DFT results

1. cinnabar mercury(II) telluride, -0.5% biaxial strain parallel to (0001): HSE06 hybrid DFT calculated band gap 1.12 eV [measured: unstrained HgTe (zincblende, F-43m): band gap = 0.0 eV (298 K, zero-gap, direct)]
2. tetragonal SnWO5 in I4mm, tetragonal, at p = 3 GPa: DFT-LDA calculated band gap 2.25 eV
3. trigonal In2NP in P-3m1, trigonal: LDA (VWN) calculated band gap 0.00 eV
4. orthorhombic hafnium zirconate in Cmmm, orthorhombic, sheared by +4.5% between the [100] and [010] axes: GW (G0W0@PBE) calculated band gap 5.18 eV
5. orthorhombic CoNiGeSi in Pmm2, orthorhombic, uniaxial strain ε = -2.25% along [100]: DFT (PBEsol) calculated band gap 0.00 eV
6. orthorhombic AgLiTa2O6 in Cmmm, orthorhombic, at p = 6 GPa: DFT (PBE) calculated band gap 1.49 eV
7. rhombohedral PbMgS2 in R3m, rhombohedral, at p = 8 GPa: HSE06@PBE calculated band gap 1.27 eV
8. trigonal beryllium dichloride in P-3m1, trigonal, uniaxial strain ε = +1.6% along [1-100]: PBE+D3(BJ) calculated band gap 5.75 eV
9. trigonal GaAl3N4 in P3m1, trigonal, -1.5% biaxial strain parallel to (0001): PBE0@PBE calculated band gap 5.44 eV [measured: Al0.75Ga0.25N (alloy, wurtzite, P63mc): band gap = 5.25 eV (film, 300 K, deep-UV photoluminescence)]
10. rock-salt carborundum in Fm-3m, cubic, +1% biaxial strain parallel to (001): WC calculated band gap 0.00 eV [measured: unstrained SiC (hexagonal, P63mc): band gap = 3.0 eV (293 K)]
11. PbZrO3 in Amm2: DFT (PBEsol) calculated band gap 2.61 eV
12. zinc-blende CdTe in F-43m: GLLB-SC calculated band gap 1.23 eV [measured: band gap = 1.47 eV (300 K)]
13. rhombohedral Zn5S3Se2 in R3m, rhombohedral, at p = 1 GPa: HSE06 hybrid DFT calculated band gap 2.80 eV
14. tetragonal VZrCN in P4/mmm, tetragonal: DFT-LDA (remark: doubtful) calculated band gap 0.00 eV
15. trigonal Cd5ZnS3Se3 in P3m1, trigonal: HSE06 hybrid DFT calculated band gap 1.68 eV
16. trigonal InGa3Te4 in P3m1, trigonal, using the InGa3Se4 cell parameters: PBE+D2 calculated band gap 0.00 eV